DFT results

Ba2MnFeO6 (space group P4/mmm) was studied in SevenNet-0 (machine-learned potential), where its V/N equals 13.1 A^3/atom. Within DFT (PBE), Sr2HfZrO6 (space group P4/mmm) is found to have a theoretical VBM–CBM gap of 3.44 eV. Within DFT (PBEsol), ordered HfS0.5Se1.5 (space group P-3m1) (P-3m1 configuration, 25% heteroatomic pairs) (remark: doubtful: the gap is so narrow that the bands may be inverted) is found to have an electron effective mass m* of 0.41 mₑ. ordered W0.25Mo0.75Te2 (space group Pmm2) (sheared by +4.5% between the [010] and [001] axes) was studied in HSE06@PBE, where its theoretical E_g^dir equals 1.273 eV. Within PBE+D3(BJ), NbPtSe4 (space group P2/m) is found to have an E_form of -0.44 eV atom⁻¹. Within DFT (PBEsol), TiSiO4 (space group C2) (biaxially strained by -1% in the (001) plane) is found to have a longest O–X distance (X = first-shell neighbor) of 1.802 Å and a strain perpendicular to the (001) plane of -0.144 %. beta-BiI (space group C2/m) (biaxially strained by +3.6% in the (100) plane) was studied in HSE06@PBE, where its theoretical VBM–CBM gap equals 0.73 eV. Measurements on unstrained BiI (C2/m) find a band gap of 0.09 eV (ARPES). Within MS2, BiSeBr (space group Pnma) (remark: doubtful: it includes the strain energy of another functional's geometry) is found to have an E_form of -0.58 eV atom⁻¹. Within DFT (r2SCAN), TaNb3VN5 (space group R3m) (under 8 GPa) is found to have a unit-cell edge length a of 3.058 Å, a c of 37.40 Å, a density of 9.550 g/cm³, a mean nearest-neighbour distance of 2.141 Å, a shortest N–neighbor distance in the first coordination shell of 2.059 Å and a longest N–X distance (X = first-shell neighbor) of 2.216 Å. In3AlP2As2 (space group R3m) was studied in DFT (PBE), where its directionally averaged hole effective mass (harmonic mean) equals 0.084 mₑ. Sr2RuSnO6 (space group P4/mmm) was studied in hybrid DFT (HSE06), where its largest local magnetic moment (spin contribution) equals 1.163 μ_B. Within DFT (LDA), Au4NBr (space group P-43m) is found to have a bulk modulus K of 87 GPa.